First-principles data

TlCr5Te8 in C2/m | HSE06 | calculated bandgap energy 0.0 eV
zinc vanadium nitride Zn₂VN₃ in Cmc2₁, orthorhombic | HSE06 | calculated bandgap energy 2.4 eV; vs lab value: Zn2VN3 (alloy, P63mc): band gap = 2.15 eV (film, optical transmittance edge)
orthorhombic barium difluoride in Pnma, orthorhombic | HSE06 | calculated bandgap energy 9.1 eV; vs lab value: BaF2 (Fm-3m): band gap = 10.5 eV
thorium nickel silicide ThNiSi in I4₁md, tetragonal | r2SCAN | calculated bandgap energy 0.0 eV
tungsten osmium boride WOsB in Ima2, orthorhombic | r2SCAN | calculated bandgap energy 0.0 eV
thallium silver copper fluoride Tl₂AgCuF₆ in Fm-3m, cubic | HSE06 | calculated bandgap energy 2.1 eV
rubidium lithium gold silicide RbLi₂AuSi₄ in Pmmn, orthorhombic | r2SCAN+rVV10 | calculated bandgap energy 0.3 eV
MnCN2 in R-3m | HSE06 | calculated bandgap energy 3.5 eV; vs lab value: band gap = 3.4 eV (powder, 295 K, N K-edge X-ray emission and absorption)
Ag3BiS2Br2 in R-3m | HSE06 | calculated bandgap energy 1.2 eV
LaSbF₆ in Cm, monoclinic | PBE0 | calculated bandgap energy 6.9 eV
Cu2ZnGeSe4 in P-42c | HSE06 | calculated bandgap energy 0.2 eV; vs lab value: Cu2ZnGeSe4 (phase not stated): band gap = 1.63 eV (direct)
CsAuTeO₅ in C2/m, monoclinic | r2SCAN | calculated bandgap energy 2.7 eV